When copper bromide (CuBr) (space group P63mc) (on the lattice of CuCl) is calculated with PBE+D3(BJ), the electron effective mass m* is 0.14 mₑ. Experiment gives unstrained CuBr (phase not stated) an electron mass of 0.21 m_e (weighted average over directions).
We ran GGA-PBEsol on hafnium nickel silicide (HfNi2Si2) (space group Fmmm) and found that its a is 5.248 angstrom, its lattice constant b is 5.251 angstrom, its length of lattice vector c is 9.598 angstrom, its density is 8.841 g cm⁻³, its average nearest-neighbor distance is 2.365 angstrom and its mean interatomic distance between hafnium and its 16 nearest neighbouring atoms is 2.949 angstrom.
When TiCoAg2 (space group P4mm) is calculated with GGA-PBE, the density of states N(E) averaged over approximately EF ± 0.2 eV is 0.656 states/eV per atom and the average band velocity magnitude at EF is 3.339 10⁵ m/s.
We ran GGA-PBEsol on tantalum carbide (TaC2) (space group P6/mmm) (on the lattice of TaB2) and found that its lowest zone-center optical phonon frequency (negative if imaginary) is -713.0 cm-1.
When Zn2SSe (space group P3m1) (-1.5% biaxial strain in the (0001) plane) is calculated with PBE+D3(BJ), the volume per atom is 20.5 Å3/atom.
We ran MACE-MPA-0 (machine-learned potential) on δ-TiCu (space group P4/mmm) and found that its volume per atom is 14.4 Å3/atom. In experiments on TiCu (P4/mmm), the volume is 14.08 Å³/atom (diffraction).
We ran MACE-MPA-0+D3(BJ) (machine-learned potential) on cubic TiO2 (space group Fm-3m) and found that its energy relative to anatase is 216.9 meV per atom.
When magnesium mercury sulfide (MgHgS2) (space group P-4m2) is calculated with PET-OMAD-S (machine-learned potential), the elastic constant C44 is 23.80 GPa, the Hill-averaged Poisson ratio is 0.372, the polycrystalline P-wave velocity is 3.942 km/s, the isotropic aggregate VS is 1.781 km/s and the θD from elastic constants is 207.8 K.